[r2SCAN meta-GGA] KTaO2F (P3121): volume per atom = 13.5 Å^3/atom
[r2SCAN meta-GGA] ordered ZnSn0.5Ge0.5As2 (I-4): volume per atom = 23.9 Å^3/atom
[r2SCAN meta-GGA] CaGaN (P4/nmm): volume per atom = 15.9 Å^3/atom; vs observed: volume = 16.05 Å³/atom (diffraction)
[r2SCAN meta-GGA] BaSn (Cmcm): volume per atom = 40.0 Å^3/atom; vs observed: volume = 38.53 Å³/atom (diffraction)
[r2SCAN meta-GGA] Zr5NCl3 (P-3m1): volume per atom = 20.8 Å^3/atom
[rev-vdW-DF2] Hg3S2O7 (P2/c), no spin: volume per atom = 17.0 Å^3/atom
[r2SCAN meta-GGA] ScMoC2 (R-3m): volume per atom = 11.1 Å^3/atom
[r2SCAN+rVV10] SrPb4Te5 (I4/m): volume per atom = 35.0 Å^3/atom
[r2SCAN+rVV10] ReOsGaGe2 (I4mm): volume per atom = 14.2 Å^3/atom
[r2SCAN+rVV10] Pb3Ge10Te10S3 (R3): volume per atom = 27.6 Å^3/atom
[r2SCAN+rVV10] PbSnS2 (P2_1/c): volume per atom = 25.4 Å^3/atom
[r2SCAN+rVV10] Al2HfTe4 (P6_3/mmc): volume per atom = 29.7 Å^3/atom